Relaxed structures from a DFT study of Ru on As's site in As2Se3 (C2/m)

They can include metastable forms and reference structures, such as a clean host or a free molecule. Learned potentials proposed many of the starting structures, and made any amorphous part.

A periodic cell (As19RuSe30, charge +2, atomic moments summing to 2.3 μB), relaxed in r2SCAN+rVV10 with forces of up to 0.17 eV/Å left:
50
Lattice="-0.8078 0 9.4708 6.8407 -9.333 0.0162 6.8407 9.333 0.0162" pbc="T T T"
Se 5.037 -1.754 0.186
Se 5.039 1.757 0.18
Se 5.026 -5.611 0.334
Se 5.034 5.609 0.324
Se 11.844 0 0.355
As 9.539 -3.692 1.3
As 9.54 0.002 1.345
As 9.53 3.693 1.3
As 2.801 -1.914 1.353
As 2.802 1.916 1.352
Se 7.164 -7.49 2.709
Se 7.023 -3.77 2.683
Se 6.991 -0.004 2.685
Se 7.009 3.766 2.674
Se 7.155 7.489 2.706
Se 3.443 -3.727 3.233
Se 10.197 -1.879 3.228
Se 10.186 1.881 3.222
Se 3.455 3.717 3.242
Se 3.509 -0.007 3.276
As 7.932 -1.89 4.041
As 7.918 1.886 4.033
As 8.031 -5.615 4.099
As 1.266 -0.003 4.099
As 8.018 5.611 4.088
As 4.872 -5.615 5.447
As 4.858 -1.918 5.356
As 11.694 0.003 5.446
As 4.861 1.914 5.354
As 4.866 5.619 5.438
Se 9.462 -3.747 6.335
Se 9.454 0.004 6.333
Se 9.464 3.75 6.34
Se 2.679 -1.789 6.428
Se 2.682 1.782 6.424
Se 5.822 -7.486 6.803
Se 5.83 -3.752 6.788
Se 5.612 -0.005 6.824
Se 5.828 3.751 6.782
Se 5.82 7.49 6.798
Ru 3.405 -0.001 8.078
As 3.387 -3.787 8.178
As 10.193 -1.833 8.178
As 10.191 1.837 8.18
As 3.395 3.785 8.173
Se 7.907 -5.66 9.223
Se 7.867 -1.886 9.184
Se 1.279 0.001 9.212
Se 7.864 1.874 9.181
Se 7.902 5.659 9.215

A periodic cell (As19RuSe30, charge -3), relaxed in r2SCAN+rVV10 with forces of up to 0.14 eV/Å left:
50
Lattice="-0.8078 0 9.4708 6.8407 -9.333 0.0162 6.8407 9.333 0.0162" pbc="T T T"
Se 5.014 -1.902 0.075
Se 11.836 -0.032 0.242
Se 5.023 -5.594 0.273
Se 4.972 5.689 0.323
As 9.524 -3.824 1.231
As 2.735 -1.885 1.189
As 2.87 1.734 1.237
As 9.618 3.654 1.54
As 9.568 0.104 1.55
Se 7.274 -7.522 2.618
Se 7.066 -3.828 2.822
Se 7.13 3.752 2.808
Se 7.123 7.496 2.758
Se 7.132 0.042 2.882
Se 10.659 1.839 3.032
Se 3.606 3.711 3.091
Se 3.59 -0.032 3.175
Se 3.533 -3.726 3.25
Se 10.262 -1.897 3.284
As 8.245 -5.716 4.046
As 1.355 -0.003 4.031
As 8.121 5.653 4.123
As 8.048 -1.966 4.188
As 7.923 1.882 4.399
As 4.605 -5.54 5.327
As 11.414 0.055 5.321
As 5.553 1.988 5.274
As 4.705 5.651 5.325
As 4.493 -1.533 5.869
Se 9.299 -3.826 6.257
Se 9.204 0.026 6.295
Se 9.232 3.717 6.276
Se 2.178 -1.911 6.436
Se 2.648 1.708 6.398
Se 5.654 -7.465 6.631
Se 5.878 3.931 6.716
Se 5.623 7.512 6.656
Se 5.583 -3.688 6.779
Se 5.964 0.354 7.003
Ru 3.566 -0.192 7.78
As 3.282 3.482 7.934
As 3.233 -3.835 8.194
As 10.119 1.83 8.241
As 10.063 -1.92 8.268
Se 1.328 -0.072 9.016
Se 7.888 -5.711 9.166
Se 7.79 -1.932 9.228
Se 7.848 1.887 9.34
Se 7.782 5.588 9.304
Se 4.271 1.613 9.461

A periodic cell (As39RuSe60, charge -2, atomic moments summing to 0.7 μB), relaxed in r2SCAN+rVV10 with forces of up to 0.11 eV/Å left:
100
Lattice="-13.6814 0 -0.0324 -6.0329 9.333 -9.487 -6.0329 -9.333 -9.487" pbc="T T T"
Se -13.859 0.004 -18.695
As -16.15 0.107 -17.569
Se -18.728 -0.012 -16.298
Se -11.816 -1.864 -16.173
Se -11.77 1.863 -16.227
Se -15.385 1.869 -15.958
Se -22.239 0.012 -15.859
Se -15.455 -1.835 -15.775
As -10.839 -3.755 -14.851
As -17.697 -1.872 -14.902
As -10.8 3.724 -14.867
As -10.74 -0.027 -14.798
As -18.199 1.856 -14.767
As -20.886 -1.94 -13.768
As -20.631 1.896 -13.811
As -14.141 -3.745 -13.652
As -14.131 -0.006 -13.591
As -14.123 3.74 -13.619
Se -9.507 -5.623 -12.723
Se -16.351 -3.718 -12.68
Se -9.387 -1.746 -12.7
Se -16.341 3.712 -12.665
Se -9.497 5.591 -12.748
Se -16.369 0.021 -12.634
Se -9.484 1.757 -12.488
Se -13.114 -5.595 -12.289
Se -19.929 -3.753 -12.309
Se -13.114 -1.838 -12.255
Se -19.901 3.736 -12.317
Se -13.098 5.584 -12.266
Se -20.18 -0.026 -12.218
Se -13.129 1.851 -12.211
Ru -8.688 -0.003 -11.018
As -8.763 3.609 -10.918
As -8.736 -7.475 -10.812
As -15.553 -5.615 -10.82
As -8.731 -3.738 -10.764
As -15.57 -1.857 -10.83
As -15.543 1.857 -10.829
As -15.572 5.578 -10.828
As -8.716 7.425 -10.747
Se -17.892 -5.606 -9.85
Se -11.068 -3.65 -9.868
Se -11.038 -7.463 -9.791
Se -17.91 -1.887 -9.849
Se -10.921 -0.004 -9.815
Se -17.916 1.878 -9.835
Se -11.046 3.695 -9.819
Se -17.899 5.607 -9.849
Se -11.048 7.39 -9.83
Se -7.91 -1.783 -9.354
Se -7.921 1.742 -9.363
Se -14.673 -7.466 -9.207
Se -7.827 -5.567 -9.198
Se -14.687 -3.731 -9.192
Se -14.695 -0.003 -9.172
Se -14.693 3.735 -9.177
Se -7.825 5.638 -9.166
Se -14.685 7.456 -9.188
As -10.211 -1.87 -8.294
As -10.159 5.603 -8.263
As -17.04 -7.473 -8.182
As -17.017 -3.735 -8.233
As -17.037 -0.001 -8.206
As -10.159 1.821 -8.222
As -17.035 3.701 -8.232
As -17.013 7.468 -8.213
As -10.101 -5.703 -8.055
Se -12.695 -5.591 -6.774
Se -12.626 -1.883 -6.767
Se -12.643 1.862 -6.751
Se -12.635 5.588 -6.769
Se -5.796 -3.74 -6.726
Se -5.809 -0.008 -6.737
Se -5.812 3.725 -6.742
Se -16.222 -5.613 -6.358
Se -16.247 -1.863 -6.367
Se -16.256 1.855 -6.391
Se -9.368 -3.777 -6.278
Se -9.38 -0.007 -6.296
Se -9.358 3.745 -6.252
Se -16.251 5.599 -6.315
As -11.616 -3.737 -5.393
As -4.782 -1.882 -5.362
As -11.62 -0.001 -5.409
As -4.791 1.86 -5.37
As -11.602 3.732 -5.395
As -14.911 -3.727 -4.182
As -8.112 1.865 -4.173
As -14.91 3.708 -4.152
As -8.074 -1.872 -4.141
As -14.899 -0.014 -4.135
Se -10.299 -1.875 -3.202
Se -3.457 0.006 -3.205
Se -10.316 1.862 -3.172
Se -13.89 -1.877 -2.794
Se -7.075 -0.003 -2.777
Se -13.895 1.853 -2.774
As -9.508 0.004 -1.325
Se -11.858 -0.006 -0.347

A periodic cell (As39RuSe60, charge -1), relaxed in r2SCAN+rVV10:
100
Lattice="-13.6814 0 -0.0324 -6.0329 9.333 -9.487 -6.0329 -9.333 -9.487" pbc="T T T"
Se -13.872 0.002 -18.663
As -16.197 0.002 -17.702
Se -18.677 0.003 -16.261
Se -11.795 -1.868 -16.185
Se -11.794 1.871 -16.187
Se -15.432 -1.865 -15.825
Se -22.234 0.002 -15.835
Se -15.431 1.864 -15.827
As -10.83 -3.746 -14.856
As -17.675 -1.878 -14.905
As -17.672 1.88 -14.907
As -10.836 3.747 -14.86
As -10.746 -0.003 -14.784
As -20.841 -1.925 -13.752
As -14.105 -3.743 -13.654
As -20.841 1.924 -13.743
As -14.101 3.742 -13.65
As -14.092 0 -13.614
Se -9.472 -5.616 -12.706
Se -16.323 -3.726 -12.685
Se -16.334 0.001 -12.672
Se -16.32 3.727 -12.684
Se -9.467 5.616 -12.7
Se -9.344 -1.761 -12.63
Se -9.344 1.765 -12.622
Se -13.085 -5.596 -12.277
Se -19.895 -3.749 -12.311
Se -13.088 -1.857 -12.253
Se -13.088 1.856 -12.251
Se -19.889 3.749 -12.305
Se -13.084 5.595 -12.273
Se -20.135 -0.004 -12.23
Ru -8.645 -0.002 -11.005
As -8.701 -7.451 -10.819
As -15.543 -5.601 -10.827
As -8.659 -3.708 -10.802
As -15.531 -1.862 -10.834
As -15.529 1.861 -10.831
As -8.658 3.711 -10.804
As -15.541 5.599 -10.826
As -8.698 7.446 -10.813
Se -11.012 -3.717 -9.857
Se -10.89 0.001 -9.862
Se -11.009 3.71 -9.856
Se -11.024 -7.448 -9.83
Se -17.869 -5.6 -9.844
Se -17.877 -1.876 -9.837
Se -17.875 1.876 -9.835
Se -17.867 5.598 -9.842
Se -11.021 7.445 -9.828
Se -7.904 -1.746 -9.337
Se -7.905 1.745 -9.34
Se -14.672 -7.466 -9.189
Se -7.813 -5.573 -9.172
Se -14.674 -3.732 -9.198
Se -14.67 -0.001 -9.188
Se -14.672 3.732 -9.196
Se -7.809 5.581 -9.164
Se -14.671 7.467 -9.19
As -10.17 -1.825 -8.252
As -17.004 -7.468 -8.193
As -10.144 -5.565 -8.19
As -17.007 -3.716 -8.229
As -16.997 -0.001 -8.192
As -10.166 1.82 -8.249
As -17.006 3.715 -8.228
As -10.14 5.568 -8.189
As -17.004 7.469 -8.192
Se -12.612 -5.579 -6.789
Se -12.637 1.863 -6.753
Se -12.61 5.576 -6.782
Se -5.787 -3.723 -6.745
Se -12.64 -1.858 -6.75
Se -5.787 -0.002 -6.736
Se -5.782 3.725 -6.738
Se -16.222 -1.863 -6.354
Se -16.221 1.86 -6.354
Se -16.233 -5.608 -6.308
Se -9.355 -3.745 -6.308
Se -9.371 -0.003 -6.346
Se -9.352 3.746 -6.303
Se -16.228 5.608 -6.306
As -11.6 -3.718 -5.404
As -4.774 -1.871 -5.364
As -11.616 0.002 -5.412
As -4.77 1.868 -5.359
As -11.598 3.715 -5.398
As -14.882 -3.72 -4.177
As -8.059 -1.866 -4.152
As -14.878 -0.001 -4.154
As -8.062 1.865 -4.154
As -14.886 3.718 -4.182
Se -10.286 -1.867 -3.202
Se -3.433 -0.002 -3.179
Se -10.288 1.865 -3.202
Se -13.882 -1.867 -2.788
Se -7.056 -0.002 -2.768
Se -13.883 1.864 -2.789
As -9.502 -0.001 -1.329
Se -11.838 -0.001 -0.33

A periodic cell (As39RuSe60, charge +1, atomic moments summing to 1.6 μB), relaxed in r2SCAN+rVV10:
100
Lattice="-13.6814 0 -0.0324 -6.0329 9.333 -9.487 -6.0329 -9.333 -9.487" pbc="T T T"
Se -13.862 0.001 -18.637
As -16.205 0.003 -17.684
Se -11.826 -1.858 -16.232
Se -18.673 0 -16.243
Se -11.827 1.861 -16.23
Se -15.424 -1.868 -15.823
Se -22.254 0 -15.806
Se -15.425 1.875 -15.826
As -10.843 -3.737 -14.873
As -17.663 -1.874 -14.888
As -10.811 0.002 -14.862
As -17.663 1.874 -14.892
As -10.844 3.74 -14.876
As -20.872 -1.921 -13.677
As -20.875 1.918 -13.673
As -14.079 -3.739 -13.597
As -14.079 -0.001 -13.576
As -14.066 3.733 -13.583
Se -9.47 -5.595 -12.658
Se -16.313 -3.732 -12.673
Se -16.325 0.002 -12.666
Se -16.306 3.733 -12.674
Se -9.467 5.592 -12.657
Se -9.371 -1.771 -12.563
Se -9.372 1.772 -12.56
Se -19.895 -3.749 -12.268
Se -19.892 3.742 -12.271
Se -13.066 -5.596 -12.222
Se -13.082 -1.857 -12.207
Se -20.101 -0.002 -12.175
Se -13.079 1.853 -12.2
Se -13.061 5.594 -12.213
Ru -8.665 -0.01 -10.918
As -8.689 -7.473 -10.792
As -15.531 -5.608 -10.806
As -8.689 -3.761 -10.789
As -15.529 -1.871 -10.813
As -15.528 1.865 -10.808
As -8.692 3.749 -10.777
As -15.53 5.599 -10.8
As -8.687 7.457 -10.79
Se -11.03 -7.456 -9.82
Se -17.874 -5.606 -9.822
Se -11.026 -3.711 -9.826
Se -17.886 -1.875 -9.816
Se -10.889 0.001 -9.822
Se -17.884 1.874 -9.813
Se -11.022 3.714 -9.827
Se -17.872 5.604 -9.82
Se -11.024 7.451 -9.816
Se -7.878 -1.755 -9.321
Se -7.881 1.751 -9.31
Se -14.658 -7.459 -9.173
Se -14.659 -3.731 -9.187
Se -14.66 0 -9.18
Se -14.657 3.73 -9.181
Se -14.657 7.463 -9.17
Se -7.814 -5.575 -9.149
Se -7.806 5.578 -9.147
As -16.996 -7.468 -8.197
As -10.159 -5.602 -8.179
As -17.002 -3.717 -8.218
As -10.153 -1.853 -8.191
As -16.991 0.001 -8.192
As -10.152 1.853 -8.188
As -17.001 3.721 -8.215
As -10.149 5.6 -8.172
As -16.996 7.474 -8.195
Se -12.627 -5.593 -6.772
Se -5.791 -3.73 -6.755
Se -12.591 -1.863 -6.804
Se -5.795 0 -6.757
Se -12.602 1.86 -6.778
Se -5.79 3.732 -6.755
Se -12.611 5.589 -6.771
Se -9.373 -0.001 -6.354
Se -16.235 -5.611 -6.28
Se -9.372 -3.738 -6.316
Se -16.227 -1.863 -6.334
Se -16.227 1.863 -6.331
Se -9.362 3.742 -6.304
Se -16.234 5.611 -6.278
As -11.607 -3.733 -5.403
As -4.788 -1.863 -5.39
As -11.613 0 -5.416
As -4.787 1.864 -5.387
As -11.598 3.731 -5.389
As -14.878 -3.723 -4.134
As -8.024 -1.869 -4.088
As -14.87 0.001 -4.119
As -8.026 1.862 -4.092
As -14.882 3.718 -4.137
Se -10.267 -1.864 -3.182
Se -10.271 1.857 -3.188
Se -3.429 0 -3.146
Se -13.865 -1.865 -2.761
Se -13.867 1.863 -2.758
Se -7.028 -0.004 -2.715
As -9.491 -0.006 -1.317
Se -11.838 -0.001 -0.329

A periodic cell (As39RuSe60, charge -3), relaxed in r2SCAN+rVV10:
100
Lattice="-13.6814 0 -0.0324 -6.0329 9.333 -9.487 -6.0329 -9.333 -9.487" pbc="T T T"
Se -13.827 0.006 -18.731
As -16.111 0.124 -17.516
Se -18.66 0.001 -16.231
Se -11.736 1.875 -16.239
Se -11.793 -1.86 -16.114
Se -15.248 1.877 -15.975
Se -22.212 0.012 -15.863
Se -15.404 -1.811 -15.71
As -10.794 3.715 -14.863
As -10.818 -3.78 -14.815
As -17.65 -1.874 -14.839
As -10.685 -0.08 -14.741
As -18.126 1.845 -14.654
As -20.539 1.915 -13.861
As -20.862 -1.923 -13.785
As -14.133 -3.745 -13.659
As -14.123 0.001 -13.57
As -14.101 3.74 -13.585
Se -9.51 5.585 -12.757
Se -9.523 -5.614 -12.73
Se -16.34 -3.714 -12.665
Se -9.387 -1.729 -12.728
Se -16.359 0.015 -12.602
Se -16.328 3.72 -12.635
Se -9.56 1.795 -12.456
Se -13.101 -5.59 -12.286
Se -19.933 -3.736 -12.327
Se -13.096 -1.828 -12.25
Se -19.914 3.737 -12.316
Se -20.194 -0.024 -12.219
Se -13.124 1.859 -12.161
Se -13.081 5.582 -12.243
Ru -8.679 -0.037 -11.028
As -8.78 3.563 -10.982
As -8.733 -7.492 -10.819
As -15.528 -5.622 -10.785
As -15.562 -1.86 -10.802
As -15.519 1.855 -10.802
As -15.561 5.588 -10.808
As -8.724 -3.744 -10.735
As -8.682 7.413 -10.712
Se -11.019 -7.477 -9.751
Se -17.878 -5.592 -9.843
Se -11.057 -3.642 -9.842
Se -17.896 -1.868 -9.846
Se -10.904 0.001 -9.804
Se -17.911 1.886 -9.815
Se -17.883 5.61 -9.848
Se -11.018 7.368 -9.79
Se -11.046 3.717 -9.733
Se -7.909 -1.783 -9.362
Se -7.911 1.732 -9.397
Se -14.645 -7.466 -9.198
Se -7.805 -5.546 -9.221
Se -14.681 -3.739 -9.155
Se -14.674 7.463 -9.15
Se -14.688 -0.002 -9.143
Se -14.69 3.732 -9.146
Se -7.791 5.676 -9.127
As -10.19 -1.873 -8.272
As -17.02 -3.751 -8.208
As -17.04 -0.004 -8.19
As -10.138 1.829 -8.229
As -17.036 3.698 -8.221
As -10.121 5.603 -8.232
As -17 7.47 -8.191
As -17.062 -7.478 -8.148
As -10.07 -5.718 -8.008
Se -12.626 -5.607 -6.71
Se -5.793 -3.722 -6.71
Se -12.613 -1.882 -6.715
Se -5.8 0 -6.713
Se -12.611 1.86 -6.711
Se -5.807 3.725 -6.706
Se -12.594 5.592 -6.722
Se -16.222 -5.598 -6.366
Se -16.244 1.861 -6.368
Se -16.234 -1.856 -6.345
Se -16.231 5.604 -6.297
Se -9.336 -3.79 -6.246
Se -9.344 -0.018 -6.248
Se -9.308 3.741 -6.202
As -11.594 -0.01 -5.368
As -11.574 3.728 -5.359
As -11.58 -3.74 -5.345
As -4.779 -1.894 -5.339
As -4.779 1.856 -5.33
As -14.925 -3.726 -4.196
As -8.111 1.869 -4.181
As -14.924 3.725 -4.173
As -8.071 -1.863 -4.139
As -14.911 -0.008 -4.146
Se -10.294 -1.884 -3.18
Se -3.469 0.004 -3.195
Se -10.308 1.858 -3.148
Se -13.895 -1.88 -2.81
Se -7.06 -0.01 -2.775
Se -13.902 1.868 -2.795
As -9.482 0.022 -1.298
Se -11.841 -0.005 -0.331

A periodic cell (As39RuSe60, atomic moments summing to 0.9 μB), relaxed in r2SCAN+rVV10:
100
Lattice="-13.6814 0 -0.0324 -6.0329 9.333 -9.487 -6.0329 -9.333 -9.487" pbc="T T T"
Se -13.876 0.001 -18.662
As -16.206 0.001 -17.696
Se -11.817 -1.853 -16.219
Se -18.673 0.002 -16.246
Se -11.817 1.857 -16.221
Se -15.435 -1.865 -15.822
Se -22.248 0 -15.818
Se -15.434 1.864 -15.823
As -10.84 -3.745 -14.871
As -17.673 -1.879 -14.892
As -17.671 1.88 -14.894
As -10.843 3.746 -14.87
As -10.796 0 -14.849
As -20.842 -1.918 -13.73
As -20.845 1.917 -13.722
As -14.099 -3.741 -13.638
As -14.086 0 -13.604
As -14.097 3.74 -13.636
Se -9.468 -5.591 -12.678
Se -16.321 -3.727 -12.678
Se -16.33 0 -12.669
Se -16.32 3.728 -12.677
Se -9.466 5.593 -12.675
Se -9.34 -1.764 -12.595
Se -9.344 1.764 -12.592
Se -13.085 -5.598 -12.267
Se -19.896 -3.752 -12.306
Se -19.893 3.752 -12.302
Se -13.084 5.596 -12.266
Se -13.09 -1.856 -12.24
Se -20.106 -0.004 -12.212
Se -13.088 1.854 -12.238
Ru -8.642 -0.001 -10.991
As -8.705 -7.458 -10.809
As -15.532 -5.597 -10.824
As -8.677 -3.726 -10.794
As -15.529 -1.865 -10.83
As -15.527 1.864 -10.829
As -8.677 3.729 -10.795
As -15.531 5.597 -10.823
As -8.703 7.459 -10.807
Se -10.899 0.002 -9.854
Se -11.028 -7.452 -9.823
Se -17.868 -5.605 -9.833
Se -11.014 -3.718 -9.847
Se -17.881 -1.879 -9.828
Se -17.879 1.879 -9.826
Se -11.014 3.714 -9.846
Se -17.866 5.605 -9.832
Se -11.027 7.45 -9.821
Se -7.892 -1.744 -9.326
Se -7.894 1.745 -9.329
Se -14.661 -7.463 -9.19
Se -7.814 -5.573 -9.174
Se -14.665 -3.728 -9.193
Se -14.661 0.001 -9.186
Se -14.664 3.728 -9.191
Se -7.814 5.576 -9.172
Se -14.662 7.463 -9.19
As -16.989 -7.469 -8.207
As -10.144 -5.576 -8.177
As -16.999 -3.717 -8.227
As -10.167 -1.824 -8.241
As -16.986 0 -8.207
As -10.168 1.823 -8.237
As -16.999 3.719 -8.226
As -10.144 5.577 -8.175
As -16.99 7.469 -8.205
Se -12.609 -5.58 -6.779
Se -12.637 -1.86 -6.753
Se -12.635 1.864 -6.756
Se -12.609 5.58 -6.775
Se -5.795 -3.728 -6.749
Se -5.788 0 -6.742
Se -5.794 3.73 -6.746
Se -16.237 -5.609 -6.292
Se -9.36 -3.744 -6.304
Se -16.233 -1.861 -6.341
Se -9.374 -0.002 -6.339
Se -16.232 1.861 -6.342
Se -9.358 3.746 -6.302
Se -16.234 5.609 -6.292
As -11.604 -3.716 -5.396
As -4.786 -1.866 -5.37
As -11.62 0.002 -5.412
As -4.784 1.865 -5.369
As -11.603 3.715 -5.393
As -14.881 -3.712 -4.166
As -14.882 3.712 -4.17
As -8.055 -1.864 -4.143
As -14.88 0 -4.15
As -8.057 1.866 -4.145
Se -10.284 -1.867 -3.194
Se -3.436 -0.001 -3.164
Se -10.284 1.867 -3.194
Se -13.879 -1.858 -2.782
Se -7.047 0 -2.768
Se -13.88 1.859 -2.784
As -9.493 -0.001 -1.339
Se -11.833 -0.001 -0.339

A periodic cell (As39RuSe60, charge -3), relaxed in r2SCAN+rVV10 with forces of up to 0.14 eV/Å left:
100
Lattice="-13.6814 0 -0.0324 -6.0329 9.333 -9.487 -6.0329 -9.333 -9.487" pbc="T T T"
Se -13.829 0 -18.735
As -16.099 0.132 -17.474
Se -11.749 1.916 -16.265
Se -11.842 -1.858 -16.215
Se -18.623 0.043 -16.127
Se -15.16 1.842 -15.975
Se -22.291 0.018 -15.772
Se -15.434 -1.881 -15.705
As -10.838 -3.744 -14.875
As -17.652 -1.89 -14.776
As -10.837 -0.027 -14.82
As -10.749 3.742 -14.829
As -17.908 1.897 -14.61
As -20.264 1.977 -13.732
As -14.215 -3.762 -13.641
As -14.184 -0.01 -13.598
As -14.096 3.745 -13.572
As -21.302 -1.492 -13.14
Se -9.476 5.583 -12.777
Se -9.575 -5.61 -12.733
Se -16.418 -3.775 -12.645
Se -9.911 -1.882 -12.556
Se -16.403 0.031 -12.635
Se -9.453 1.744 -12.574
Se -16.315 3.766 -12.624
Se -13.121 -5.596 -12.269
Se -19.853 3.906 -12.251
Se -20.114 -3.635 -12.172
Se -13.224 -1.877 -12.23
Se -13.12 1.843 -12.209
Se -13.047 5.589 -12.238
Se -19.803 0.357 -11.995
Ru -8.548 -0.166 -11.181
As -8.778 3.517 -11.053
As -8.715 -7.483 -10.78
As -15.548 -5.638 -10.768
As -8.801 -3.808 -10.76
As -15.618 -1.873 -10.815
As -15.508 1.892 -10.765
As -15.531 5.634 -10.766
As -8.719 7.408 -10.715
Se -10.807 -0.06 -9.952
Se -17.89 -5.614 -9.806
Se -17.958 -1.842 -9.796
Se -17.87 1.943 -9.765
Se -11.038 3.667 -9.809
Se -17.845 5.63 -9.805
Se -11.037 7.37 -9.804
Se -11.02 -7.477 -9.704
Se -11.133 -3.74 -9.702
Se -7.865 1.643 -9.485
Se -7.874 -1.868 -9.407
Se -14.638 -7.447 -9.162
Se -7.812 -5.563 -9.231
Se -14.704 -3.702 -9.169
Se -14.687 -0.026 -9.194
Se -7.829 5.657 -9.15
Se -14.633 3.728 -9.146
Se -14.66 7.478 -9.1
As -10.163 -1.9 -8.305
As -10.096 1.766 -8.33
As -10.155 5.565 -8.267
As -17.03 -3.741 -8.181
As -17.052 0.003 -8.2
As -16.977 3.739 -8.152
As -16.994 7.498 -8.152
As -17.04 -7.46 -8.117
As -10.087 -5.702 -8.006
Se -12.606 -1.871 -6.755
Se -12.606 1.826 -6.825
Se -5.768 3.72 -6.766
Se -12.571 -5.588 -6.692
Se -5.778 -3.734 -6.682
Se -5.778 0.008 -6.723
Se -12.63 5.593 -6.711
Se -16.204 -5.588 -6.384
Se -16.231 -1.85 -6.367
Se -9.316 -3.753 -6.274
Se -9.351 -0.021 -6.273
Se -16.216 1.88 -6.342
Se -9.351 3.699 -6.278
Se -16.241 5.669 -6.288
As -11.555 -3.698 -5.366
As -11.598 0.003 -5.43
As -11.604 3.691 -5.441
As -4.748 -1.859 -5.335
As -4.749 1.867 -5.336
As -14.856 -3.659 -4.171
As -8.036 -1.858 -4.108
As -14.899 0.051 -4.142
As -8.089 1.857 -4.138
As -14.982 3.863 -4.134
Se -3.464 0.018 -3.233
Se -10.251 -1.862 -3.147
Se -10.291 1.847 -3.114
Se -13.886 -1.822 -2.786
Se -7.023 0.011 -2.759
Se -13.931 1.928 -2.798
As -9.489 0.041 -1.27
Se -11.829 0.011 -0.338

A periodic cell (As39RuSe60, charge -3), relaxed in r2SCAN+rVV10 with forces of up to 0.12 eV/Å left:
100
Lattice="-13.6814 0 -0.0324 -6.0329 9.333 -9.487 -6.0329 -9.333 -9.487" pbc="T T T"
Se -13.817 0 -18.715
As -16.105 0.118 -17.517
Se -11.804 -1.859 -16.151
Se -18.656 -0.005 -16.249
Se -11.733 1.861 -16.217
Se -15.256 1.866 -15.976
Se -22.222 -0.001 -15.867
Se -15.414 -1.833 -15.717
As -17.66 -1.88 -14.863
As -10.822 -3.766 -14.835
As -10.71 -0.052 -14.778
As -10.764 3.715 -14.834
As -18.146 1.843 -14.657
As -20.541 1.9 -13.871
As -20.852 -1.924 -13.748
As -14.122 -3.746 -13.634
As -14.133 -0.011 -13.57
As -14.124 3.744 -13.597
Se -9.509 5.603 -12.77
Se -9.503 -5.62 -12.727
Se -16.33 -3.729 -12.656
Se -9.374 -1.74 -12.724
Se -16.366 0.003 -12.606
Se -16.341 3.725 -12.64
Se -9.576 1.783 -12.457
Se -13.089 -5.599 -12.267
Se -19.915 -3.751 -12.296
Se -19.925 3.73 -12.324
Se -13.094 -1.839 -12.24
Se -20.197 -0.023 -12.189
Se -13.139 1.856 -12.177
Se -13.08 5.578 -12.247
Ru -8.677 -0.043 -11.014
As -8.807 3.556 -10.984
As -8.716 -7.49 -10.8
As -15.53 -5.62 -10.783
As -15.565 -1.867 -10.8
As -15.533 1.854 -10.823
As -15.563 5.581 -10.808
As -8.721 -3.74 -10.747
As -8.688 7.412 -10.708
Se -17.887 5.614 -9.852
Se -17.875 -5.607 -9.839
Se -11.056 -3.653 -9.85
Se -17.902 -1.879 -9.85
Se -10.906 -0.019 -9.81
Se -17.925 1.881 -9.829
Se -11.069 3.712 -9.754
Se -11.031 7.375 -9.799
Se -11.015 -7.472 -9.75
Se -7.898 -1.783 -9.352
Se -7.924 1.741 -9.396
Se -14.647 -7.466 -9.182
Se -7.801 -5.552 -9.217
Se -14.68 -3.731 -9.154
Se -14.699 0.001 -9.156
Se -14.697 3.725 -9.155
Se -14.672 7.449 -9.158
Se -7.794 5.668 -9.143
As -10.187 -1.878 -8.281
As -10.132 5.592 -8.251
As -17.035 -7.485 -8.154
As -17.023 -3.746 -8.206
As -17.051 0.003 -8.201
As -10.15 1.822 -8.231
As -17.043 3.696 -8.229
As -16.999 7.468 -8.198
As -10.063 -5.724 -8.014
Se -12.6 5.585 -6.751
Se -12.634 -5.607 -6.725
Se -5.792 -3.732 -6.707
Se -12.619 -1.888 -6.746
Se -5.814 0.003 -6.736
Se -12.629 1.85 -6.732
Se -5.814 3.726 -6.726
Se -16.216 -5.6 -6.37
Se -16.246 -1.851 -6.366
Se -16.257 1.861 -6.392
Se -9.364 -0.015 -6.269
Se -16.243 5.599 -6.317
Se -9.341 -3.781 -6.243
Se -9.334 3.733 -6.227
As -11.597 -3.741 -5.368
As -11.607 -0.012 -5.393
As -4.787 1.855 -5.357
As -11.581 3.724 -5.382
As -4.777 -1.884 -5.349
As -14.923 -3.729 -4.193
As -8.092 1.865 -4.154
As -8.062 -1.872 -4.128
As -14.9 -0.014 -4.137
As -14.905 3.718 -4.146
Se -10.28 -1.87 -3.17
Se -3.451 0.014 -3.206
Se -10.292 1.857 -3.139
Se -13.892 -1.885 -2.801
Se -7.05 -0.007 -2.762
Se -13.888 1.857 -2.777
As -9.485 0.012 -1.3
Se -11.84 -0.003 -0.346

A periodic cell (As19RuSe30, charge -3), relaxed in r2SCAN+rVV10 with forces of up to 0.17 eV/Å left:
50
Lattice="-0.8078 0 9.4708 6.8407 -9.333 0.0162 6.8407 9.333 0.0162" pbc="T T T"
Se 5.083 -5.633 0.308
Se 11.79 -0.042 0.35
Se 4.963 5.541 0.377
As 2.755 -1.72 1.053
As 2.641 1.737 1.152
As 9.422 0.06 1.263
As 9.623 3.691 1.281
As 9.556 -3.753 1.437
Se 7.089 -7.482 2.849
Se 7.055 0.044 2.788
Se 7.019 -3.726 2.851
Se 7.072 3.826 2.889
Se 7.167 7.365 2.863
Se 10.278 -1.871 3.196
Se 3.524 0.017 3.153
Se 10.292 1.87 3.213
Se 3.451 3.758 3.218
Se 3.562 -3.621 3.424
As 8.065 -1.849 4.137
As 1.347 -0.024 4.083
As 8.072 1.91 4.137
As 8.09 -5.638 4.153
As 8.096 5.643 4.298
As 4.55 -5.132 5.065
As 4.624 5.535 5.384
As 11.894 -0.025 5.577
As 4.697 1.729 5.627
As 5.222 -1.358 5.71
Se 9.608 -0.023 6.234
Se 9.238 -3.704 6.32
Se 9.377 3.753 6.299
Se 2.401 1.791 6.428
Se 2.334 -1.635 6.511
Se 5.674 -3.575 6.708
Se 5.61 3.743 6.833
Se 5.738 7.29 6.848
Se 5.824 -7.555 7.009
Se 6.56 0.096 7.036
Ru 4.031 0.071 7.337
As 3.198 -3.481 7.929
As 10.127 -1.877 8.21
As 10.459 1.902 8.188
As 3.207 3.694 8.151
Se 7.74 -5.659 9.227
Se 7.797 -1.863 9.224
Se 7.823 5.637 9.171
Se 0.754 -0.033 9.332
Se 7.795 1.984 9.289
Se 4.179 -1.579 9.362
Se 4.118 1.674 9.402
